According to HSE06@PBE, the (110) face of elpasolite dipotassium sodium hexafluoroaluminate (film thickness 5.7 Å) has an ionization potential of 9.1 eV.

At the DFT-HSE06 level, an atomically thin sheet of In<sub>2</sub>SeS (P-3m1) (1 monolayer) (remark: doubtful) shows an ionization potential of 6.9 eV.

According to DFT-PBE, a thin film exposing the (11-20) face of Zn<sub>4</sub>MgS<sub>5</sub> (≈8-Å-thick layer with the outermost S substituted by Te, indices in the ordered crystal's lattice basis) has an ionization potential of 5.6 eV.

According to DFT-PBE, the (110) face of lithium fluoride (LiF) (Fm-3m) (film thickness 10.1 Å) has an ionization potential of 7.2 eV. Experimentally, LiF (Fm-3m) has an ionisation energy of 12 eV (photoemission threshold, Eg + Ea).

At the DFT-PBE level, the (100) face of GeSi<sub>3</sub> (Pmn2<sub>1</sub>) (7.8 Å film with H-terminated surfaces) shows an ionization potential of 4.9 eV.

At the PBEsol+D3(BJ) level, an atomically thin sheet of 2H-tin disulfide (P-3m1) (3 monolayers) shows an ionization potential of 6.7 eV. Experimentally, SnS2 (P-3m1) has an ionisation energy of 6.44 eV (single crystal, 300 K, slight surface contamination, possible band bending, XPS).

According to HSE06@PBE, a sheet of β-GaSe (P63/mmc) (2 layers) has an ionization potential of 5.9 eV. In experiments on GaSe (P-6m2), the ionisation energy is 5.4 eV (ultraviolet photoemission in ultrahigh vacuum).

At the HSE06@PBE level, the (11-20) face of ferroelectric lithium niobate (R3c) (film thickness 5.2 Å) shows an ionization potential of 7.9 eV.